compound, symmetry, system, experimental value, theory, remark, result
cesium yttrium thallium selenide CsY2TlSe4, P-6m2, "(11-20) facet, thickness t = 10.3 Å", -, HSEsol, -, electron affinity χ 2.11 eV
Ti-Au compound TiAu2, I4/mmm, "substitutional Bi impurity at the Ti site (BiTi), 1 out of 9", -, PBEsol, -, DOS near EF (about ±0.4 eV) 0.632 states/eV per atom; spin polarization near the Fermi level 20.31 %; net magnetic moment of the simulation cell (spin only) 2.53 μ_B; largest local spin magnetic moment μ_spin 0.341 μ_B
Mo-Ir compound MoIr5, C2/m, -, -, PBEsol, -, enthalpy of formation -0.19 eV per atom
calcium indium gallium nitride Ca2InGaN2, P4mm, "substitutional Yb impurity at the Ca site (YbCa) (site 1 of 2), 1 out of 8", -, r²SCAN+SOC, doubtful: it includes the strain energy of another functional's geometry, energy of substitution -0.89 eV
Hf2Zr2Ni3As8, P-4m2, -, -, PBEsol, -, elastic constant C33 194.5 GPa; elastic constant C44 75.73 GPa; Poisson's ratio νH in the Hill approximation 0.295
hafnium iron germanide HfFe4Ge2, P4_2/mnm, "neutral Hf on the Fe site (HfFe), supercell size: 28 atoms, reference: pure elements", -, PBEsol, doubtful, formation energy 0.72 eV
VSnSe4, C2/m, "sheet, 1 layer", -, r²SCAN+D3(BJ), -, calculated Eg 0.00 eV
Ti-Rh-Pd compound Ti3Rh2Pd, P4/mmm, -, -, r²SCAN+SOC, -, DOS near EF (about ±0.2 eV) 1.249 states/eV per atom
magnesium indium aluminum oxide Mg2InAl3O8, C2/m, "neutral Al vacancy (VAl) (6-fold site), 28-atom simulation cell", -, LAK, -, calculated largest energy gap near the Fermi level 4.058 eV; calculated energy gap between occupied and unoccupied states 0.157 eV
actinium oxybromide, P4/nmm, "(100) facet, thickness t = 8.5 Å", -, r2SCAN, -, "calculated direct gap Eg,dir 4.512 eV"
W-Co compound WCo5, P-62m, "(10-10) facet, thickness t = 7.5 Å", -, PBEsol, -, vacuum work function 4.66 eV
ZnO, R3m, "neutral H interstitial, 32-atom cell", "undoped ZnO (wurtzite, P63mc): band gap = 3.37 eV (bulk)", HSE06, -, calculated largest energy gap near the Fermi level 2.081 eV; calculated energy gap between occupied and unoccupied states 0.000 eV
alumina, Pbcn, "substitutional Zr impurity at the Al site (ZrAl), 1 out of 16", -, HSE06, doubtful: it includes the strain energy of another functional's geometry, energy of substitution 1.98 eV
PbN2S2, P212121, "neutral S-on-Pb antisite, 40-atom cell, from the pure elements", -, r²SCAN+rVV10, -, formation energy 2.60 eV
cesium vanadium sulfide CsVS3, P-1, "(100) facet, thickness t = 10.3 Å", -, HSE06, doubtful: this k-mesh is coarse for a metal, valence band maximum below the vacuum level 4.62 eV
hafnium oxide, P4_2/nmc, "substitutional Fe impurity at the Hf site (FeHf), 1 out of 16", -, PBEsol, -, net magnetic moment of the simulation cell (spin only) 4 μ_B; largest local spin magnetic moment μ_spin 2.986 μ_B
InSbSTe2, P1, "neutral In vacancy (VIn) (site 2 of 2), 30-atom simulation cell", -, HSE06+D3(BJ), -, calculated energy gap between occupied and unoccupied states 0.000 eV
W2S3Te, C2/m, "sheet, 2 layers", -, HSE06+D3(BJ), -, electron affinity χ 3.19 eV
FeCo4, I4/m, "(110) surface, 8.8 Å film", -, PBEsol, -, E_surf 2.90 J m-2
La2ZnGa2, C2/m, "neutral Ga vacancy (9-fold site), 30-atom cell", -, PBEsol, -, DOS near EF (about ±0.4 eV) 0.751 states/eV per atom
cobalt nickel boride CoNiB2, Pm, -, -, PBEsol, -, average volume per atom 7.7 Å³/atom
titanium aluminum oxide Ti6Al2O, -, "(0001)-oriented film, about 9 Å thick, orientation given in the ordered crystal's axes, with tin in place of the outermost titanium", -, PBEsol+DMFT, -, long-time d-shell moment in the paramagnet (maximum over sites) 0.184 μ_B; largest instantaneous d-electron local moment 1.608 μ_B; mass enhancement m*/m 1.153
indium aluminum arsenide InAl3As4, Pmm2, "substitutional Ga impurity at the In site (GaIn), 1 out of 4", -, DD-RSH-CAM, -, calculated largest energy gap near the Fermi level 2.109 eV; calculated energy gap between occupied and unoccupied states 2.109 eV
CdHgS2, R3m, "(11-20) surface, 4.1 Å film", -, PET-OMAD-S (machine-learned potential), -, E_surf 0.27 J m-2
KH4MnO2Cl3, P-1, "neutral K vacancy (VK), 44-atom simulation cell", -, PBEsol, -, calculated largest energy gap near the Fermi level 1.667 eV; calculated energy gap between occupied and unoccupied states 0.000 eV
tungsten tin sulfide WSnS4, Pmmn, "free-standing 2D crystal, 1-layer", -, LDA, -, calculated Eg 0.00 eV
Ti-Pd compound Ti3Pd7, C2/m, -, -, PET-OMAD-S (machine-learned potential), -, average volume per atom 14.6 Å³/atom
cesium mercury bismuth fluoride CsHgBiF6, P312, "neutral F vacancy (VF), 27-atom simulation cell", -, HSE06, -, calculated largest energy gap near the Fermi level 1.779 eV; calculated energy gap between occupied and unoccupied states 1.594 eV; net magnetic moment of the simulation cell (spin only) 1 μ_B
Ta-Fe-Pt compound TaFePt2, P4/mmm, -, -, PBEsol, -, DOS near EF (about ±0.4 eV) 0.601 states/eV per atom; spin polarization near the Fermi level -50.70 %; largest local spin magnetic moment μ_spin 1.225 μ_B
Sr-Pd-Al compound Sr2Pd2Al, Fdd2, -, "a = 10.415, b = 15.582, c = 6.044 Å (293 K, diffraction, on the paper's own axes)", r2SCAN, -, a 10.41 Å; cell parameter along the b axis 15.70 Å; lattice constant c 6.048 Å; density ρ 5.575 g/cc; mean nearest-neighbor separation 2.794 Å; minimum nearest-neighbour distance 2.545 Å
NbSe2IBr, P-1, "free-standing 2D crystal, 4 ML", -, r²SCAN+D3(BJ), -, cleavage energy Ecl 0.28 J m-2
Sn6SiGe3, Imm2, -, -, AM05, -, DOS near EF (about ±0.4 eV) 0.100 states/eV per atom